(110)-oriented In4PdY5 surface (space group P4/mmm, no. 123), 9.9 Å slab
functional: PET-OMAD-S (machine-learned potential)
surface energy γ: 0.90 J/m^2

V5Mo7 (space group C2/m), (100) surface, 19.4 Å film
functional: r2SCAN+SOC
density of states within about 0.2 eV of the Fermi energy: 0.704 states/eV per atom

CoTeBr (space group R3m, no. 160)
functional: hybrid DFT (HSE06)
hole eff. mass (directional harmonic avg.): 0.725 mₑ

Zn4Rh2Mg3 (space group C2/m, no. 12)
functional: optB88-vdW
remark: doubtful: it includes the strain energy of another functional's geometry
enthalpy of formation: -0.36 eV per atom

ZrTi2VSi8 (space group Amm2), neutral Si vacancy (next to 4 Si, 2 Ti and 2 V), 36-atom cell, from the pure elements
functional: PET-OMAD-S (machine-learned potential)
E_form: 1.29 eV

Mo3Nb (space group P4/mmm, no. 123), Ti atom occupying a Nb lattice site (TiNb), 1/8 substitution
functional: DFT (r2SCAN)
density of states within about 0.4 eV of the Fermi energy: 0.529 states/eV per atom

Nb2IrCo3 (space group P63/mmc), (10-10) surface, 8.2 Å film
functional: HSE12s
remark: doubtful: the cells may be in different spin or electronic states, so their differences needn't come from the stated change
density of states within about 0.2 eV of the Fermi energy: 0.623 states/eV per atom

NiTiBaP2 (space group I-4m2, no. 119), Pd atom occupying a Ni lattice site (PdNi), 1/5 substitution
functional: r2SCAN+rVV10
theoretical HOMO-LUMO gap: 0.059 eV

Hg2Zn3Se2S2Te (space group Pm)
functional: OFR2
remark: doubtful: it includes the strain energy of another functional's geometry
formation energy referenced to the R3m phases of Hg2Zn3Se4Te and Hg2Zn3S4Te: 1.900 meV atom⁻¹

NaMgLaWO6 (space group C2/m), Sr substituting for Na, 1 in 4
functional: DFT (r2SCAN)
theoretical largest energy gap near the Fermi level: 3.436 eV
theoretical HOMO-LUMO gap: 0.000 eV

SrY3Zn4 (space group P4/mmm), Ba substituting for Sr, 1 in 4
functional: DFT (PBEsol)
density of states within about 0.4 eV of the Fermi energy: 0.828 states/eV per atom

(101)-oriented α-cristobalite GeO2 surface, 8.2 Å slab
functional: SCAN+rVV10
ionization potential (IP): 8.94 eV

NbSeTe (space group R3m, no. 160), sheet, layer count 1
functional: r2SCAN+D3(BJ)
density of states within about 0.2 eV of the Fermi energy: 0.991 states/eV per atom

Ga2MnMg6, (10-10) film, ~14 Å thick, indexed on the ordered crystal's axes
functional: hybrid DFT (HSE06)
remark: not the ground state
net spin moment: 0.46 Bohr magnetons per atom

TlGeVCl6 (space group P312), neutral Li interstitial, 27-atom cell
functional: DFT (PBEsol)
net μ_spin per cell: 7 Bohr magnetons
maximum local spin moment: 2.048 Bohr magnetons

B2 NiAl (space group Pm-3m), Ru substituting for Ni, 1 in 16
functional: PET-OMat-S (machine-learned potential)
substitution energy E_sub: 0.04 eV

(010)-oriented double perovskite OsFeCa2O6 surface, 11.0 Å slab
functional: SOGGA
remark: doubtful
net spin moment: 0.20 Bohr magnetons per atom

Zr2SiGeO8 (space group I-4m2, no. 119)
functional: hybrid DFT (HSE06)
stiffness matrix element C44: 98.17 GPa
polycrystalline Poisson's ratio ν (Hill average): 0.306
longitudinal wave speed c_L in a polycrystal: 8.368 km s⁻¹
polycrystalline transverse sound velocity: 4.425 km s⁻¹
Debye temperature from elastic constants: 656.3 K

Ni2MoSi3 (space group Pmc21, no. 26), Fe atom occupying a Mo lattice site (FeMo), 1/4 substitution
functional: DFT (PBEsol)
density of states within about 0.4 eV of the Fermi energy: 0.321 states/eV per atom
spin polarization around the Fermi energy: 4.74 %
net μ_spin per cell: 1.192 Bohr magnetons
maximum local spin moment: 1.033 Bohr magnetons

(010)-oriented Ca2SiO4 surface (space group C2/c, no. 15), 11.0 Å slab
functional: r2SCAN+D3(BJ)
ionization potential (IP): 6.78 eV

ZnSr2GeN (space group P21/m, no. 11)
functional: DFT (r2SCAN)
min. internuclear distance: 1.901 Å

(110)-oriented Al5PdRh4 surface (space group P4/mmm, no. 123), 8.3 Å slab
functional: rev-vdW-DF2
theoretical band-gap energy: 0.00 eV

AlCu2Ti (space group P2/m, no. 10), neutral Ti-on-Al antisite defect (TiAl), 36-site supercell
functional: SOGGA
density of states within about 0.4 eV of the Fermi energy: 0.846 states/eV per atom

(110)-oriented Zn3Cu2Ta surface (space group P4/mmm, no. 123), 6.0 Å slab
functional: hybrid DFT (HSE06)
density of states within about 0.2 eV of the Fermi energy: 0.493 states/eV per atom

Nb5Si3 (space group P63/mcm), Li substituting for Si, 1 in 12
functional: r2SCAN+rVV10
density of states within about 0.4 eV of the Fermi energy: 0.606 states/eV per atom

Al2In2PSb3 (space group P1, no. 1), Te atom occupying a Sb lattice site (TeSb) (site 1 of 3), 1/12 substitution
functional: DFT (LDA)
substitution energy E_sub: 0.24 eV

BiYO3 (space group C2/c, no. 15), Zr atom occupying a Bi lattice site (ZrBi), 1/8 substitution
functional: hybrid DFT (HSE06)
theoretical largest energy gap near the Fermi level: 2.811 eV
theoretical HOMO-LUMO gap: 0.000 eV
experimental value: BiYO3 (defective fluorite-type cubic, Fm-3m): smallest direct gap = 3.6 eV (film, spectroscopic ellipsometry and optical transmission)

SnTa (space group P213, no. 198)
functional: DFT (PBEsol)
density of states within about 0.2 eV of the Fermi energy: 0.370 states/eV per atom

WTaS2Se2 (space group R3m, no. 160), neutral vacant S site (VS) (next to 3 W), 24-atom cell, chemical potentials of the pure elements
functional: rVV10
E_form: 3.69 eV

(10-10)-oriented wurtzite BP surface, 13.8 Å slab
functional: DFT (r2SCAN)
surface energy γ: 1.60 J/m^2

(010)-oriented SnAg2Se3 surface (space group Fdd2, no. 43), 19.2 Å slab
functional: DFT (LDA)
theoretical band-gap energy: 0.23 eV
experimental value: bulk SnAg2Se3 (phase not stated): band gap = 0.81 eV (293 K, photoelectric gap, photoconductivity)

Al6As5Sb (space group P-4m2, no. 115), Te atom occupying an As lattice site (TeAs) (site 3 of 3), 1/20 substitution
functional: r2SCAN+SOC
remark: doubtful: it includes the strain energy of another functional's geometry
substitution energy E_sub: 1.44 eV